Simulation summary

PBEsol predicts that Al5Ru3 (space group P-6m2, No. 187) has a V/N of 14.4 Å3/atom.
r2SCAN gives CaIn2OS3 (space group Cm, No. 8) a V/N of 21.2 Å3/atom.
MACE-MPA-0 (machine-learned potential) gives Al2IrPt (space group Cmmm, No. 65) a V/N of 14.2 Å3/atom.
PBEsol predicts that Pt3Ag2 (space group C2/m) has a V/N of 15.5 Å3/atom.
PBEsol gives hexagonal zirconium monoxide (under uniaxial strain of -0.8% in the [1-100] direction) a V/N of 12.5 Å3/atom. Experiment gives unstrained ZrO (Fm-3m) a volume of 12.33 Å³/atom (diffraction).
vdW-DF3-opt2 gives CNb2P2 (space group C2/m, No. 12) a V/N of 13.9 Å3/atom.
r2SCAN predicts that YZrIn2 (space group Fm-3m) has a V/N of 24.2 Å3/atom.
PET-OMat-S+D3(BJ) (machine-learned potential) predicts that CsS2SnTe (space group P1, No. 1) has a V/N of 35.1 Å3/atom.